Co2AlSi (P4/mmm)
functional: SevenNet-0 (machine-learned potential)
wavenumber of the lowest-lying optical phonon at the Brillouin zone centre (negative if imaginary): 127.9 1/cm

V4GaSnC2 (P-6m2)
functional: r²SCAN
formation energy from the elements: -0.49 eV/atom

Sr₄SnTe₅ (R3̄m)
functional: SOGGA
hole conductivity effective mass (directional harmonic mean): 0.668 m_e

Li₂TlAlSe₄ (I4̄)
functional: GGA-PBEsol
electron effective mass: 0.26 m_e

MgV2Cl6 (C2/m)
functional: r²SCAN+D3(BJ)
remark: not the ground state; doubtful
electron effective mass: 1.95 m_e

InS (Pnnm), ε_biax = +1% in the (001) plane, all other strains zero
functional: PBEsol+D3
theoretical band-gap energy: 1.34 eV
measured: unstrained InS (orthorhombic, Pnnm): band gap = 2.11 eV (single crystal, 10 K, optical absorption)

CsAgPo (P4/nmm), +3% biaxial strain in the (001) plane, other dimensions held
functional: HSE
average nearest-neighbor distance: 3.329 Å
minimum first-shell coordination distance d_min of Ag: 3.079 Å
maximum first-shell Ag–neighbour separation r_max: 3.079 Å

ordered Ga₀.₄Al₀.₆N (I4/mmm), P = 4 GPa
functional: GGA-PBEsol
average volume per atom: 8.6 Å³/atom

Cs₂SrRuO₆ (Fm3̄m)
functional: WC
theoretical band-gap energy: 0.44 eV

CdBe₃S₃Se (Pmm2), -1.5% uniaxial deformation along [100]
functional: r²SCAN
strain energy: 1.569 meV/atom
axial stress under uniaxial loading (tensile positive): -1.938 GPa

MgCdZn2S4 (Amm2)
functional: GGA-PBEsol
wavenumber of the lowest-lying optical phonon at the Brillouin zone centre (negative if imaginary): 53.97 1/cm
average high-frequency dielectric constant: 5.629
zero-frequency electronic refractive index (directional average): 2.373

PF5 (P63/mmc), at 1 GPa
functional: HSE06+D3
volume change: -7.442 %